* ordered AgAl<sub>0.5</sub>Ga<sub>0.5</sub>Te<sub>2</sub> (space group I-4): DFT (r2SCAN) a 6.364 Å, length of lattice vector c 12.12 Å, D<sub>calc</sub> 5.570 g cm⁻³, nearest-neighbor distance averaged over all atoms 2.674 Å
* ScPd2Ni (space group P4/mmm), spins ferromagnetic: DFT (PBEsol) a 3.905 Å, length of lattice vector c 3.764 Å, D<sub>calc</sub> 9.154 g cm⁻³, nearest-neighbor distance averaged over all atoms 2.712 Å
* SnWO<sub>5</sub> (space group C2): DFT (r2SCAN) a 12.73 Å, lattice constant b 4.845 Å, length of lattice vector c 5.563 Å, D<sub>calc</sub> 7.607 g cm⁻³, nearest-neighbor distance averaged over all atoms 1.902 Å, β (conventional cell) 103.2 degrees
* Re<sub>3</sub>Ru (space group Imm2), ε_[001] = -2.4%, uniaxial: DFT (r2SCAN) a 2.764 Å, lattice constant b 8.835 Å, length of lattice vector c 4.667 Å, D<sub>calc</sub> 19.22 g cm⁻³, nearest-neighbor distance averaged over all atoms 2.691 Å, d<sub>min</sub>(Re–first shell) 2.690 Å
* TiS (space group P-6m2): DFT (r2SCAN) a 3.267 Å, length of lattice vector c 3.216 Å, D<sub>calc</sub> 4.465 g cm⁻³, nearest-neighbor distance averaged over all atoms 2.479 Å, d<sub>min</sub>(Ti–first shell) 2.479 Å, longest Ti–neighbour distance in the first coordination sphere 2.479 Å [expt.: a = 3.287, c = 3.21 Å (powder); TiS (P63/mmc): density = 4.57 g/cm³ (x-ray)]
* Ti<sub>5</sub>Co<sub>2</sub> (space group C2/c), at 15 GPa: DFT (r2SCAN) a 13.09 Å, lattice constant b 5.512 Å, length of lattice vector c 5.359 Å, D<sub>calc</sub> 6.144 g cm⁻³, nearest-neighbor distance averaged over all atoms 2.270 Å, d<sub>min</sub>(Ti–first shell) 2.208 Å
* Y<sub>4</sub>Au<sub>3</sub>Zn (space group P4/mmm), ε<sub>biax</sub> = -3% in the (001) plane: DFT (r2SCAN) a 3.476 Å, length of lattice vector c 14.77 Å, D<sub>calc</sub> 9.420 g cm⁻³, nearest-neighbor distance averaged over all atoms 3.064 Å, d<sub>min</sub>(Au–first shell) 3.052 Å, longest Au–neighbour distance in the first coordination sphere 3.742 Å
* C<sub>8</sub>H<sub>6</sub>N<sub>2</sub>S<sub>6</sub> (space group P2<sub>1</sub>/c), at 0.5 GPa: r²SCAN+D3(BJ) a 3.913 Å, lattice constant b 9.840 Å, length of lattice vector c 14.80 Å, D<sub>calc</sub> 1.889 g cm⁻³, nearest-neighbor distance averaged over all atoms 1.351 Å, d<sub>min</sub>(C–first shell) 1.084 Å [expt.: C8H6N2S6 (P21/c): a = 4.046, b = 9.986, c = 14.858 Å (single crystal, 150 K, single-crystal X-ray diffraction, on the paper's own axes)]
* HgGa<sub>2</sub>S<sub>2</sub>Se<sub>2</sub> (space group P1): DFT (r2SCAN) a 5.684 Å, lattice constant b 5.723 Å, length of lattice vector c 6.593 Å, D<sub>calc</sub> 5.428 g cm⁻³, nearest-neighbor distance averaged over all atoms 2.368 Å
* SbS2 (space group C2/m), started as C2/m: r²SCAN+D3(BJ) a 15.28 Å, lattice constant b 3.902 Å, length of lattice vector c 11.56 Å, D<sub>calc</sub> 4.329 g cm⁻³, nearest-neighbor distance averaged over all atoms 2.332 Å, β (conventional cell) 124.1 degrees
* ordered VS<sub>0.8</sub>Se<sub>1.2</sub> (space group P3m1), ε_[1-100] = -3.6%, uniaxial: r²SCAN+D3(BJ) a 3.183 Å, length of lattice vector c 30.45 Å, D<sub>calc</sub> 5.214 g cm⁻³, nearest-neighbor distance averaged over all atoms 2.370 Å, d<sub>min</sub>(Se–first shell) 2.430 Å, longest Se–neighbour distance in the first coordination sphere 2.477 Å
* IrPt<sub>5</sub> (space group C2/m): DFT (r2SCAN) a 9.187 Å, lattice constant b 2.777 Å, length of lattice vector c 7.850 Å, D<sub>calc</sub> 21.39 g cm⁻³, nearest-neighbor distance averaged over all atoms 2.740 Å, β (conventional cell) 115.2 degrees